Calculated properties

According to DFT-PBE, tetragonal europium orthovanadate (space group I4<sub>1</sub>/amd, no. 141) has a formation energy of -2.75 eV atom⁻¹. At the PBE+D3 level, sodium hexafluoroaluminate (space group P2<sub>1</sub>/c, no. 14) shows a formation energy of -3.17 eV atom⁻¹. When Na3AlF6 (P21/c) is measured, the formation enthalpy is -3297 kJ/mol (cryolite, monoclinic, 298 K). At the BEEF-vdW level, antifluorite potassium sulfide shows a formation energy of -1.13 eV atom⁻¹. In experiments on it, the formation enthalpy is -91 kcal/mol (298 K). At the r²SCAN+D4 level, beryllium hexaaluminate (space group P2<sub>1</sub>/c, no. 14) shows a formation energy of -3.32 eV atom⁻¹. When BeAl6O10 (phase not stated) is measured, the formation enthalpy is -1344.9 kcal/mol (298 K). At the rVV10 level, MnGeO3 (space group Pbca) shows a formation energy of -1.63 eV atom⁻¹. According to r²SCAN+D3, hexagonal La2O3 (space group P-3m1) has a formation energy of -3.73 eV atom⁻¹. Experiment gives it a formation enthalpy of -1795 kJ/mol, or -3.7207 eV/atom. At the BLYP level, tetragonal barium peroxide shows a formation energy of -1.96 eV atom⁻¹. As measured, it has a formation enthalpy of -151.89 kcal/mol (298 K). According to r²SCAN+rVV10, KEuGeS<sub>4</sub> (space group P2<sub>1</sub>, no. 4) has a formation energy of -1.31 eV atom⁻¹. At the rev-vdW-DF2 level, pyrochlore ytterbium titanate shows a formation energy of -3.24 eV atom⁻¹. According to optB88-vdW, thallium tetrathiophosphate (space group Pnma, no. 62) has a formation energy of -0.47 eV atom⁻¹. At the optB88-vdW level, ruthenium dioxide (space group Pa-3, no. 205) shows a formation energy of -1.23 eV atom⁻¹. When RuO2 (P42/mnm) is measured, the formation enthalpy is -72.8 kcal/mol (298 K). At the vdW-DF2 level, cerium monosulfide (space group Fm-3m, no. 225) shows a formation energy of -2.22 eV atom⁻¹. Measurements on it find a formation enthalpy of -459.4 kJ/mol (298 K). At the DFT-HSE06 level, KSb<sub>5</sub>S<sub>8</sub> (space group Pc, no. 7) shows a formation energy of -0.42 eV atom⁻¹. According to revPBE+D3, rhodium(III) sulfide (space group Pbcn, no. 60) has a formation energy of -0.61 eV atom⁻¹. Measurements on it find a formation enthalpy of -262.8 kJ/mol (298 K). At the DFT-PBE level, LaOs2 (space group P63/mmc) shows a formation energy of -0.05 eV atom⁻¹. According to DFT-PBEsol, SrBi<sub>2</sub>O<sub>6</sub> (space group P-31m, no. 162) has a formation energy of -1.43 eV atom⁻¹. At the r²SCAN+D3 level, Fe<sub>2</sub>Ge<sub>3</sub> (space group P-4c2, no. 116) shows a formation energy of 0.06 eV atom⁻¹. At the vdW-DF2 level, nickel phosphorus trisulfide (space group C2/m, no. 12) shows a formation energy of -0.27 eV atom⁻¹. At the revPBE level, NbS2Cl2 (space group C2/m) (remark: it relaxed far from the starting structure) shows a formation energy of -0.98 eV atom⁻¹. According to DFT-r2SCAN, BaAl4Se7 (space group Pc) has a formation energy of -1.30 eV atom⁻¹. According to r²SCAN, corrected for spin-orbit coupling, Pb<sub>3</sub>Bi<sub>2</sub>S<sub>6</sub> (space group Cmcm, no. 63) has a formation energy of -0.42 eV atom⁻¹. According to LAK, orthorhombic silver chromate has a formation energy of -1.30 eV atom⁻¹. In the lab, Ag2CrO4 (Pnma) shows a formation enthalpy of -731.5 kJ/mol (298 K, Barin's thermochemical tables). At the r²SCAN+rVV10 level, pyromorphite (lead chlorophosphate) shows a formation energy of -2.09 eV atom⁻¹. At the SCAN level, ScCu2 (space group I4/mmm) shows a formation energy of -0.29 eV atom⁻¹.